Simulation summary

With HSE06, we obtain for CrSbSe3 (space group Pnma) a computed widest DOS gap near the Fermi level EF of 1.286 eV, a computed occupied-unoccupied gap of 1.286 eV and a highest spin magnetic moment among all atomic sites of 3.156 μ_B. In the lab, it shows a band gap of 0.7 eV (polycrystal, resistivity against temperature). Calculations on cesium rubidium magnesium antimonide (CsRbMg2Sb2) (space group P4mm) with HSE06 yield a computed widest DOS gap near the Fermi level EF of 1.471 eV and a computed occupied-unoccupied gap of 1.471 eV.